Task: estimate the r2SCAN+rVV10 result for rhombohedral Ba₃SeF₃ (R-3, #148).
Answer: atomic volume 27.5 Å³ per atom

Q: What does r2SCAN meta-GGA give for tetragonal Pt₂ZnAl₂ (P4/mbm, #127)?
A: The atomic volume is 15.3 Å³ per atom.

Q: What does r2SCAN meta-GGA give for monoclinic CaCu₃O(PO₄)₃ (P2₁/m, #11)?
A: The atomic volume is 11.4 Å³ per atom.

Q: What does r2SCAN meta-GGA give for BiCmO2Cl2 (P4mm)?
A: The atomic volume is 18.4 Å³ per atom.

Task: estimate the r2SCAN meta-GGA result for CaSnRuO6 (P-31c).
Answer: atomic volume 13.1 Å³ per atom

Q: What does r2SCAN meta-GGA give for cubic La₃Pd₆Al₂ (Im-3m, #229)?
A: The atomic volume is 20.6 Å³ per atom.

Q: What does r2SCAN meta-GGA give for Ca2Ag3 (Cmce)?
A: The atomic volume is 24.5 Å³ per atom.

Q: What does r2SCAN meta-GGA give for orthorhombic Hf₂ZrRhAu₂Al₃ (Amm2, #38)?
A: The atomic volume is 17.8 Å³ per atom.

Q: What does r2SCAN meta-GGA give for triclinic LiGdP₂S₆ (P-1, #2)?
A: The atomic volume is 22.4 Å³ per atom.

Q: What does r2SCAN meta-GGA give for tetragonal La₂IrZn₃Ge₄ (P-4m2, #115)?
A: The atomic volume is 19.4 Å³ per atom.

Q: What does r2SCAN meta-GGA give for orthorhombic Zr₃PtN (Cmcm, #63)?
A: The atomic volume is 17.1 Å³ per atom.

Task: estimate the r2SCAN+rVV10 result for monoclinic Cs₅InCl₆ (C2/m, #12).
Answer: atomic volume 39.6 Å³ per atom

Task: estimate the r2SCAN meta-GGA result for orthorhombic HfCu₆Ga₆ (Immm, #71).
Answer: atomic volume 13.8 Å³ per atom

Q: What does r2SCAN meta-GGA give for rhombohedral YPt₃Al₉ (R32, #155)?
A: The atomic volume is 17.5 Å³ per atom.

Q: What does r2SCAN meta-GGA give for PdTeO4 (P21/c)?
A: The atomic volume is 12.1 Å³ per atom.

In the lab, K4OBr2 (I4/mmm) shows a volume of 31.25 Å³/atom (diffraction).
Task: estimate the r2SCAN+rVV10 result for anti-K2NiF4-type K₄OBr₂.
Answer: atomic volume 30.4 Å³ per atom

Q: What does r2SCAN meta-GGA give for cubic V₆AuAs (Pm-3, #200)?
A: The atomic volume is 14.1 Å³ per atom.

Task: estimate the r2SCAN+rVV10 result for C16H16N2OS (P-1).
Answer: atomic volume 9.7 Å³ per atom

Q: What does r2SCAN+rVV10 give for K3Ce3PuSe8 (R-3m)?
A: The atomic volume is 32.3 Å³ per atom.

Task: estimate the r2SCAN meta-GGA result for NbB3 (C2/c).
Answer: atomic volume 8.7 Å³ per atom

Task: estimate the r2SCAN meta-GGA result for TiPd5Ag2 (I4/mmm).
Answer: atomic volume 15.4 Å³ per atom

Q: What does r2SCAN+U give for BiMg30MnO32 (P4/mmm)?
A: The atomic volume is 9.7 Å³ per atom.

Q: What does r2SCAN meta-GGA give for orthorhombic La₂Au₃Sn (Pmm2, #25)?
A: The atomic volume is 25.2 Å³ per atom.

Task: estimate the r2SCAN meta-GGA result for HfPd6Al (P4/mmm).
Answer: atomic volume 15.2 Å³ per atom

Q: What does r2SCAN meta-GGA give for orthorhombic AuSnIrS₃ (Cmcm, #63)?
A: The atomic volume is 20.6 Å³ per atom.

Q: What does r2SCAN meta-GGA give for ScZr3Nb (P-1)?
A: The atomic volume is 22.4 Å³ per atom.

Experiment gives LaP3O9 (C2221) a volume of 13.90 Å³/atom (diffraction).
Q: What does r2SCAN meta-GGA give for LaP3O9 (Cc)?
A: The atomic volume is 16.2 Å³ per atom.

Task: estimate the r2SCAN meta-GGA result for tetragonal Zr₂Ru₅B₂Sb (P4/mbm, #127).
Answer: atomic volume 13.9 Å³ per atom

Task: estimate the r2SCAN+rVV10 result for orthorhombic AmBrCl (Pnma, #62).
Answer: atomic volume 26.0 Å³ per atom

Task: estimate the r2SCAN+rVV10 result for tetragonal Rb₂CuCl₇ (I4/mmm, #139).
Answer: atomic volume 27.1 Å³ per atom

Q: What does r2SCAN+rVV10 give for orthorhombic KGdMnSe₃ (Cmcm, #63)?
A: The atomic volume is 27.7 Å³ per atom.

Q: What does r2SCAN meta-GGA give for tetragonal Ti₂RuIr (P4/mmm, #123)?
A: The atomic volume is 14.6 Å³ per atom.